First-principles data

When wurtzite-stannite Cu2ZnGeS4 (Pmn21) is calculated with HSE06, the unit-cell parameter a is 7.459 angstrom, the b-axis length is 6.545 angstrom and the cell parameter along the c axis is 6.205 angstrom. Measurements on it find a = 7.509, b = 6.479, c = 6.192 Å (powder, on the paper's own axes).
When Ga2Al3P5 (C2) is calculated with r²SCAN, the unit-cell parameter a is 12.22 angstrom, the b-axis length is 5.464 angstrom and the cell parameter along the c axis is 8.639 angstrom.
We ran HSE06 on Zn-site Cu in ZnGaAlS4 (zinc gallium aluminum sulfide) (I-4, No. 82) (1 in 5) and found that its unit-cell parameter a is 5.362 angstrom, its cell parameter along the c axis is 10.31 angstrom, its mean distance between the dopant and its 4 nearest neighbours is 2.310 angstrom and its ΔV_atom/V_atom is -0.081 %.
When Al-site Re in zinc-blende AlSb (1 in 16) is calculated with r²SCAN, the unit-cell parameter a is 6.172 angstrom, the mean distance between the dopant and its 4 nearest neighbours is 2.599 angstrom and the ΔV_atom/V_atom is -0.260 %.
When Y-site Pb in Y2Sc5N7 (yttrium scandium nitride) (Immm, No. 71) (1 in 4) is calculated with r²SCAN, the unit-cell parameter a is 3.259 angstrom, the b-axis length is 4.632 angstrom, the cell parameter along the c axis is 23.01 angstrom, the mean distance between the dopant and its 6 nearest neighbours is 2.427 angstrom and the ΔV_atom/V_atom is 0.435 %.
When Ba2Ag4SnGe3 (P-4m2) is calculated with r²SCAN, the unit-cell parameter a is 4.624 angstrom and the cell parameter along the c axis is 11.25 angstrom.
We ran r²SCAN on Ge-site As in BaMgAgGe2 (barium magnesium silver germanide) (I-4m2, No. 119) (1 in 10) and found that its unit-cell parameter a is 4.582 angstrom, its cell parameter along the c axis is 11.26 angstrom, its mean distance between the dopant and its 5 nearest neighbours is 2.782 angstrom and its ΔV_atom/V_atom is 0.104 %.
When Pt-site Co (10-fold site) in Pt-Al compound Pt8Al21 (I41/a, No. 88) (1 in 16) is calculated with r²SCAN, the unit-cell parameter a is 12.94 angstrom, the cell parameter along the c axis is 10.64 angstrom, the mean distance between the dopant and its 10 nearest neighbours is 2.556 angstrom and the ΔV_atom/V_atom is -0.742 %.
When Ni-site Pd (site 2 of 4) in Ir-Co-Ni compound IrCo5Ni4 (P3m1, No. 156) (25% Pd) is calculated with PBEsol, the unit-cell parameter a is 2.551 angstrom, the cell parameter along the c axis is 20.25 angstrom, the mean distance between the dopant and its 12 nearest neighbours is 2.643 angstrom and the ΔV_atom/V_atom is 4.128 %.
We ran PBEsol on Pt substituting for Cu (next to 4 Ag, 4 Ni and 4 Sn) in Ni3Ag7Cu2Sn4 (Pm) (1 in 4) and found that its unit-cell parameter a is 5.623 angstrom, its b-axis length is 4.481 angstrom, its cell parameter along the c axis is 10.27 angstrom, its mean distance between the dopant and its 12 nearest neighbours is 2.841 angstrom and its ΔV_atom/V_atom is 0.621 %.
We ran r²SCAN on Cu2HgSnS2Se2 (Fmm2) and found that its unit-cell parameter a is 8.089 angstrom, its b-axis length is 8.099 angstrom and its cell parameter along the c axis is 11.22 angstrom.
When Pd5Te (palladium telluride) (Cmmm, No. 65) is calculated with r²SCAN, the unit-cell parameter a is 4.136 angstrom, the b-axis length is 11.43 angstrom and the cell parameter along the c axis is 4.060 angstrom.
We ran r²SCAN on Rh substituting for Co (site 2 of 3) in La2Co5B4 (Fmmm) (1 in 15) and found that its unit-cell parameter a is 5.189 angstrom, its b-axis length is 9.625 angstrom, its cell parameter along the c axis is 10.67 angstrom, its mean distance between the dopant and its 4 nearest neighbours is 2.128 angstrom and its ΔV_atom/V_atom is 1.231 %.
When Al4N3P (Pm, No. 6) is calculated with r²SCAN, the unit-cell parameter a is 5.286 angstrom, the b-axis length is 3.275 angstrom and the cell parameter along the c axis is 5.751 angstrom.
When Ta3GaC2 (tantalum gallium carbide) (P63/mmc, No. 194) is calculated with r²SCAN, the unit-cell parameter a is 3.094 angstrom and the cell parameter along the c axis is 18.98 angstrom.
We ran r²SCAN on substitutional Re in Si-I (1 in 32) and found that its unit-cell parameter a is 5.445 angstrom, its mean distance between the dopant and its 4 nearest neighbours is 2.368 angstrom and its ΔV_atom/V_atom is 0.289 %.